DFT results

When a CsCl-type TiZn(110) slab (thickness t = 8.8 Å) is calculated with DFT (LDA) (remark: doubtful: it includes the strain energy of another functional's geometry), the surface energy is 2.25 J/m².
When Zr incorporated on the Ti sublattice in B2 TiRu (1 of 16 replaced) is calculated with DFT-PBE, the density of states within about 0.4 eV of the Fermi level is 0.304 states/eV per atom.
We ran PBE0 on the neutral As self-interstitial in Ga2AsSb (space group P3m1, #156) (periodic cell with 36 atoms) (remark: doubtful: the k-mesh, or the interpolation on it, may be too coarse) and found that its net spin moment of the cell is 1 μB and its largest spin moment on one atom is 0.147 μB.
When NbCo2SbS2 (space group Pmn21, #31) is calculated with DFT-PBEsol (remark: doubtful: the gap is so narrow that the bands may be crossed or inverted), the calculated band gap is 0.11 eV.
When a RhCo(10-10) slab (space group R-3m, #166) (thickness t = 6.1 Å) is calculated with DFT-PBE, the surface energy is 2.22 J/m².
We ran DFT-PBEsol on Ge3N4 (space group P31c) (remark: doubtful) and found that its formation energy is -0.14 eV per atom. In experiments on Ge3N4 (phase not stated), the formation enthalpy is -65.3 kJ/mol (298 K).
We ran RPBE on a GaAl2N3(100) slab (space group Cmc21, #36) (thickness t = 9.4 Å) and found that its ionization energy is 5.70 eV.
When an ultrathin sheet of SnGe4S7Se3 is calculated with DFT-PBE (remark: doubtful), the ionization energy is 5.89 eV.
When the (100) surface of ScTaB2 (space group Pmn21) (9.4 Å film) is calculated with DFT-PBEsol, the calculated band gap is 0.00 eV.
We ran DFT (r2SCAN) on Se incorporated on the N sublattice in Zr3CN (space group R3c, #161) (1 of 6 replaced) (remark: doubtful: it includes the strain energy of another functional's geometry) and found that its substitution energy is 2.36 eV.
When a SnSi3(11-20) slab (space group P3m1, #156) (film thickness: 6.1 Å, termination: H) is calculated with PET-OMAD-S (machine-learned potential), the surface energy relative to the bulk and H2 molecules is 0.136 J/m².
We ran PBE0@PBE on an ultrathin sheet of MoO3-II (space group P21/m, #11) (1L nanosheet) and found that its calculated band gap is 3.93 eV. In experiments on bulk MoO3 (Pnma), the band gap is 2.9 eV (direct).
We ran HSEsol on Mg2SnGeO6 (space group R3, #146) and found that its calculated widest gap near the Fermi level is 4.555 eV and its calculated gap between filled and empty levels is 4.555 eV.
We ran DFT-PBE on an In2Ga2AlAs5(11-20) slab (space group R3m, #160) (thickness t = 4.2 Å) and found that its ionization energy is 5.28 eV.
When NiAg3Cu4 (space group Cm, #8) is calculated with r2SCAN+rVV10, the density of states within about 0.4 eV of the Fermi level is 0.415 states/eV per atom.
We ran PET-OMat-S (machine-learned potential) on TiMoSi2 (space group Pmn21) and found that its formation energy is -0.53 eV per atom.
When a (11-20)-oriented film of MgLu (ca. 10 Å thick) is calculated with DFT-PBEsol, the density of states within about 0.2 eV of the Fermi level is 1.382 states/eV per atom.
When Ni3Ga2Sb2 (space group C2/m, #12) is calculated with MACE-MPA-0 (machine-learned potential), the shear modulus (Hill average) is 28.77 GPa and the Young's modulus (Hill average) is 76.24 GPa.
We ran DFT-PBEsol on a ZrSiC2(10-10) slab (space group P63mc, #186) (thickness t = 5.7 Å) and found that its electron affinity is 2.95 eV.
When a neutral Mg vacancy in MgZnSe2 (space group P3m1, #156) (periodic cell with 36 atoms) is calculated with DFT-PBE (remark: doubtful: the moment doesn't fit the electron count, so bands are partly filled on this k-mesh), the net spin moment of the cell is 0.561 μB and the largest spin moment on one atom is 0.116 μB.
When an ultrathin sheet of WSeTe is calculated with DFT (LDA) (remark: doubtful), the electron affinity is 3.55 eV.
We ran vdW-DF2 on Sc incorporated on the Zr sublattice in cubic perovskite BaZrO3 (1 of 8 replaced) and found that its calculated widest gap near the Fermi level is 3.265 eV and its calculated gap between filled and empty levels is 0.000 eV. In the lab, undoped BaZrO3 (perovskite, Pm-3m) shows a band gap of 5.0 eV (powder, optical spectroscopy).
When the (110) surface of SnSe2 (space group I-42d) (10.2 Å film) is calculated with HSE06@PBE, the electron affinity is 4.54 eV. Experimentally, SnSe2 (P-3m1) has an electron affinity of 5.18 eV (n-type).
We ran DFT-PBEsol on a D022-TiGa3(100) slab (space group I4/mmm, #139) (thickness t = 9.5 Å) and found that its calculated band gap is 0.00 eV. Experiment gives bulk TiGa3 (tetragonal, I4/mmm) a band gap of 0 eV (a metal, no gap).